First-principles data

Q: What does PET-OMat-S (machine-learned potential) give for Ga4In3Sb7 in R3m?
A: The average volume per atom is 32.8 A^3/atom.

Q: What does PET-MAD-S 1.6 (machine-learned potential) give for cubic vanadium phosphide VP in Fm-3m, no. 225?
A: The average volume per atom is 14.0 A^3/atom.
As measured, VP (P63/mmc) has a volume of 13.62 Å³/atom (diffraction).

Q: What does CHGNet 0.3.0 (machine-learned potential) give for InAlSb2 in R3m (-1% uniaxial strain along [0001])?
A: The average volume per atom is 33.1 A^3/atom.

Task: estimate the LAK result for TiO2 in P42/nmc (at 4 GPa).
Answer: average volume per atom 9.9 A^3/atom
When TiO2 (P42/mnm) at ambient pressure is measured, the volume is 10.40 Å³/atom (diffraction).

Task: estimate the SevenNet-l3i5 (machine-learned potential) result for tetragonal strontium zirconium ruthenium oxide Sr2ZrRuO6 in P4/mmm, no. 123.
Answer: average volume per atom 13.6 A^3/atom

Q: What does PET-OMAD-S (machine-learned potential) give for trigonal Pt2In3 intermetallic in P-3m1, no. 164?
A: The average volume per atom is 19.8 A^3/atom.

Task: estimate the PBE+D3(BJ) result for HgAgBrI in P3m1.
Answer: average volume per atom 29.5 A^3/atom

Task: estimate the SevenNet-l3i5+D3(BJ) (machine-learned potential) result for orthorhombic lead zirconium titanium oxide Pb2ZrTiO6 in Pmm2, no. 25 ((001) plane strained biaxially by -0.8%).
Answer: average volume per atom 13.9 A^3/atom

Q: What does PET-MAD-S 1.6 (machine-learned potential) give for orthorhombic ordered Zr0.5Ti0.5O2 in Cmmm, no. 65?
A: The average volume per atom is 11.6 A^3/atom.

Q: What does PBEsol give for trigonal RuCo intermetallic in P3m1, no. 156 ((0001) plane strained biaxially by +1%)?
A: The average volume per atom is 12.1 A^3/atom.

Q: What does MACE-MPA-0 (machine-learned potential) give for monoclinic cesium strontium iodide CsSrI3 in Cm, no. 8?
A: The average volume per atom is 54.8 A^3/atom.

Q: What does PBE give for MgCd2S3 in P63mc (-1% biaxial strain in the (10-10) plane)?
A: The average volume per atom is 24.8 A^3/atom.

Task: estimate the PBEsol result for monoclinic MgCd2SeTe2 in Cm, no. 8 (-1.5% strain applied along the [010] axis).
Answer: average volume per atom 31.5 A^3/atom

Task: estimate the GFN1-xTB (tight binding) result for orthorhombic ordered InP0.4As0.6 in Imm2, no. 44 ((010) plane strained biaxially by +1%).
Answer: average volume per atom 27.7 A^3/atom

Task: estimate the PBE result for tetragonal strontium hafnium ruthenium oxide Sr2HfRuO6 in I4/m, no. 87 (+2.4% strain applied along the [110] axis).
Answer: average volume per atom 13.3 A^3/atom

Q: What does PET-OMat-S (machine-learned potential) give for Pb2FeNbO6 in P4/mmm (+0.75% biaxial strain in the (100) plane)?
A: The average volume per atom is 13.5 A^3/atom.

Q: What does PBE+U give for tetragonal Eu2ZnGa6Pb4 intermetallic in I4/mmm, no. 139?
A: The average volume per atom is 26.2 A^3/atom.

Q: What does CHGNet 0.3.0 (machine-learned potential) give for tetragonal ordered Ta0.5Nb0.5O2 in P-42_1m, no. 113?
A: The average volume per atom is 12.2 A^3/atom.

Q: What does PBE+U give for rhombohedral Gd3PtAg3 intermetallic in R-3, no. 148?
A: The average volume per atom is 23.8 A^3/atom.

Task: estimate the LDA result for rhombohedral cadmium cobalt selenide Cd4CoSe5 in R3m, no. 160 (under 2 GPa).
Answer: average volume per atom 24.8 A^3/atom

Task: estimate the PBEsol result for trigonal cadmium mercury selenide CdHg2Se3 in P3m1, no. 156.
Answer: average volume per atom 28.7 A^3/atom

Q: What does PBE give for cubic ruthenium germanide RuGe in F-43m, no. 216?
A: The average volume per atom is 20.7 A^3/atom.

Q: What does PBEsol give for tetragonal HfSnGe2O8 in I-4, no. 82?
A: The average volume per atom is 10.3 A^3/atom.

Task: estimate the PBEsol result for LuNi4Sn in F-43m (-0.5% biaxial strain in the (001) plane).
Answer: average volume per atom 13.6 A^3/atom
Measurements on unstrained LuNi4Sn (F-43m) find a volume of 14.18 Å³/atom (diffraction).

Q: What does MACE-MPA-0+D3(BJ) (machine-learned potential) give for orthorhombic PTaO4 in Cmmm, no. 65?
A: The average volume per atom is 10.0 A^3/atom.

Q: What does PET-MAD-S 1.6 (machine-learned potential) give for Li2KInF6 in Fm-3m?
A: The average volume per atom is 18.0 A^3/atom.

Q: What does CHGNet 0.3.0 (machine-learned potential) give for orthorhombic vanadium niobium selenide VNbSe4 in Cmmm, no. 65?
A: The average volume per atom is 22.5 A^3/atom.

Task: estimate the PET-OMAD-S (machine-learned potential) result for rhombohedral Sn2CSi in R3m, no. 160 ((0001) plane strained biaxially by -0.5%).
Answer: average volume per atom 20.7 A^3/atom

Q: What does PET-MAD-S 1.6+D3(BJ) (machine-learned potential) give for rhombohedral ScSbSe2Te in R3m, no. 160?
A: The average volume per atom is 27.2 A^3/atom.

Task: estimate the r²SCAN result for Al4P2AsSb in Pm.
Answer: average volume per atom 23.2 A^3/atom

Q: What does PBEsol give for B2 W0.5Mo0.5 (-1.5% strain applied along the [111] axis)?
A: The average volume per atom is 15.4 A^3/atom.

Q: What does PBE+D3(BJ) give for monoclinic ordered W0.5Mo0.5Te2 in P2_1/m, no. 11?
A: The average volume per atom is 24.5 A^3/atom.